{"formula": "D022 HfGa3", "sg": "I4/mmm", "xc": "DFT (r2SCAN)", "r2SCAN-calculated λ × mean-squared phonon energy [meV²]": 81, "ω_log (r2SCAN) [meV]": 14.3, "thermodynamic critical field μ₀H_c(T = 0 K) [mT]": 0}
{"formula": "tetragonal Cd4TeSe2S", "sg": "I-42m", "xc": "r²SCAN+rVV10", "rigidity modulus [GPa]": 15, "Young's modulus E [GPa]": 40}
{"formula": "scheelite SrWO4", "sg": "I41/a", "case": "(001) surface", "xc": "DFT (r2SCAN)", "ionization potential (IP) [eV]": 7.5}
{"formula": "orthorhombic Tm5Sb2", "sg": "Cmcm", "case": "(131) slab", "xc": "r²SCAN+rVV10", "specific surface energy [J/m²]": 1.2}
{"formula": "cubic ordered Ga0.875Al0.125P", "sg": "F-43m", "case": "(100) slab", "xc": "DFT (r2SCAN)", "specific surface energy [J/m²]": 1.2}
{"formula": "orthorhombic cesium tetrafluoroaurate", "sg": "Immm", "xc": "PBE0", "calculated energy gap [eV]": 5.7}
{"formula": "brownmillerite barium indate", "xc": "hybrid DFT (HSE06)", "calculated smallest valence-to-conduction band separation at the same k-point [eV]": 2.29, "calculated band gap with SOC [eV]": 2.29, "ρ [g cm⁻³]": 6.36, "formation energy with respect to competing phases [meV per atom]": -6, "expt.": "optical gap = 2.94 eV (at an unstated temperature, by diffuse reflectance spectroscopy, on a polycrystal)"}
{"formula": "tetragonal SrMnBiF", "sg": "P4/nmm", "xc": "DFT (r2SCAN)", "formation energy [eV atom⁻¹]": -1.9}
{"formula": "zinc-blende magnesium telluride", "xc": "r²SCAN, Reuss's bound at 300 K", "Reuss bulk modulus K_R at 300 K (r2SCAN) [GPa]": 36.6}
{"formula": "Sr5CrN5", "sg": "C2/m", "xc": "r²SCAN+rVV10", "formation energy [eV atom⁻¹]": -1.0}
{"formula": "tetragonal Hf4GaGe", "sg": "I422", "xc": "DFT (r2SCAN)", "magnetic moment [Bohr magnetons per atom]": 0.0}
{"formula": "tetragonal Sc5MgAl4", "sg": "P4/mmm", "xc": "DFT (r2SCAN)", "mean atomic volume [Å^3/atom]": 20}
{"formula": "tetragonal ThRu2Ge2", "sg": "I4/mmm", "case": "(105) slab", "xc": "r²SCAN+rVV10", "specific surface energy [J/m²]": 1.8}
{"formula": "double perovskite barium nickel tungstate", "xc": "hybrid DFT (HSE06)", "calculated smallest valence-to-conduction band separation at the same k-point [eV]": 4.72, "ρ [g cm⁻³]": 7.76, "formation energy with respect to competing phases [meV per atom]": -23, "expt.": "band gap = 3.2 eV (powder, UV-visible diffuse reflectance)"}
{"formula": "rhombohedral GeSbTe3", "sg": "R3m", "xc": "rev-vdW-DF2", "ρ [g cm⁻³]": 6.38, "formation energy with respect to competing phases [meV per atom]": 29, "D(E_F) [per eV per atom]": 0.60}
{"formula": "trigonal BiGeTe3", "sg": "P-31m", "xc": "r²SCAN+D4", "rigidity modulus [GPa]": 12, "Young's modulus E [GPa]": 30}